When the neutral Al self-interstitial (Al$_{i}$) in ordered AlAs$_{0.875}$Sb$_{0.125}$ [Cm] (48-site supercell) is calculated with r2SCAN, the calculated largest E$_g$ near the Fermi energy is 0.935 eV and the calculated E$_{LUMO}$ − E$_{HOMO}$ is 0.000 eV.

We ran PBEsol on a Sn substitutional on Bi (Sn$_{Bi}$) (site 1 of 3) in Bi$_4$Se$_3$O$_4$ [Amm2] (dopant: Sn, 25%) and found that its calculated largest E$_g$ near the Fermi energy is 0.293 eV and its calculated E$_{LUMO}$ − E$_{HOMO}$ is 0.000 eV.

When MgPd$_3$O$_6$ [Cmmm] is calculated with HSE06, the calculated largest E$_g$ near the Fermi energy is 1.331 eV and the calculated E$_{LUMO}$ − E$_{HOMO}$ is 1.331 eV.

When yavapaiite-type BaZrP$_2$O$_8$ is calculated with r2SCAN, the calculated largest E$_g$ near the Fermi energy is 4.970 eV and the calculated E$_{LUMO}$ − E$_{HOMO}$ is 4.970 eV.

We ran DD-r²SCANH on an O substitutional on F (O$_{F}$) in PtS$_4$F [P$\bar{1}$] (1 of 4 replaced) (remark: doubtful: a missing or small moment may come from starting with too little spin, or none) and found that its calculated largest E$_g$ near the Fermi energy is 0.725 eV, its calculated E$_{LUMO}$ − E$_{HOMO}$ is 0.000 eV, its net spin magnetization integrated over the cell is 0.000 μ_B and its largest single-site spin moment (m$_{max}$) is 0.000 μ_B.

We ran r²SCAN+rVV10 on a Co substitutional on Zn (Co$_{Zn}$) in ZnTe [P6$_4$22] (1 of 12 replaced) and found that its calculated largest E$_g$ near the Fermi energy is 0.548 eV and its calculated E$_{LUMO}$ − E$_{HOMO}$ is 0.548 eV. As measured, undoped ZnTe (F-43m) has a band gap of 2.26 eV.

We ran mBEEF on a Cr substitutional on vanadium (Cr$_{V}$) in TiVO$_4$ [Pca2$_1$] (dopant: Cr, 25%) (remark: doubtful: the cells may differ in a second way, such as a distortion that only some of them made, so their differences needn't come from the stated change) and found that its calculated largest E$_g$ near the Fermi energy is 0.633 eV and its calculated E$_{LUMO}$ − E$_{HOMO}$ is 0.633 eV.

When Rb substituting for Cs (18-fold site) in Cs2PdBi2 [C2/c] (1 in 12) is calculated with rev-vdW-DF2, the calculated largest E$_g$ near the Fermi energy is 0.532 eV and the calculated E$_{LUMO}$ − E$_{HOMO}$ is 0.532 eV.